{"compound": "MnGeO3", "space_group": "R3c, No. 161", "method": "rigid-ion Morse (force field)", "remark": "doubtful", "polycrystalline shear modulus in the Voigt-Reuss-Hill approximation [GPa]": 114.5, "Hill Young's modulus E_H [GPa]": 290.9, "Voigt-Reuss-Hill Poisson ratio ν_VRH": 0.270, "longitudinal acoustic velocity (polycrystalline average) [km/s]": 7.881, "speed of sound (shear waves, polycrystal) [km/s]": 4.422, "Debye temperature Θ_D from the average sound velocity [K]": 681.0, "experiment": "MnGeO3 (ilmenite structure, R-3): longitudinal speed of sound 6.96 km/s (polycrystal), transverse speed of sound 3.61 km/s (polycrystal); MnGeO3 (orthopyroxene (enstatite type), Pbca): Debye temperature 230 K (calorimetric, from heat capacity between 15.6 and 29 K)"}
{"compound": "Ti4S4SeTe3", "space_group": "Pm", "method": "PBE+D3(BJ)", "density of states within about 0.4 eV of the Fermi energy [states/eV per atom]": 0.576}
{"compound": "Mo2S2TeSe", "space_group": "P3m1, No. 156", "system": "-0.5% uniaxial deformation along [11-20]", "method": "rev-vdW-DF2", "E_strained − E_unstrained [meV/atom]": 0.311, "uniaxial stress (tension positive) [GPa]": -0.883}
{"compound": "MgSc2O4", "space_group": "I4/mmm", "method": "PBEsol", "formation enthalpy [eV/atom]": -2.96}
{"compound": "Zn2HgSeTe2", "space_group": "P3m1, No. 156", "method": "r²SCAN", "remark": "doubtful: the gap is so narrow that the bands may be inverted", "electron band mass [m0]": 0.06}
{"compound": "TaNbN2", "space_group": "C2/m, No. 12", "system": "+3% (001) biaxial strain, out-of-plane dimension fixed", "method": "MACE-MPA-0 (machine-learned potential)", "E_strained − E_unstrained [meV/atom]": 45.74, "half-trace of the in-plane stress tensor (compression negative) [GPa]": 21.16}
{"compound": "rhombohedral KNbO3", "space_group": "R3m, No. 160", "method": "MS2", "formation enthalpy [eV/atom]": -2.60, "experiment": "KNbO3 (orthorhombic perovskite, Amm2): formation enthalpy -1336 kJ/mol (powder, 298 K, oxide melt solution calorimetry with thermochemical cycle)"}
{"compound": "InN", "system": "strained +2.25% in shear between [11-20] and [0001]", "method": "PBEsol", "mean nearest-neighbour (NN) spacing [angstrom]": 2.154, "shortest In nearest-neighbour distance [angstrom]": 2.154, "first-shell In bond distance (max.) [angstrom]": 2.165}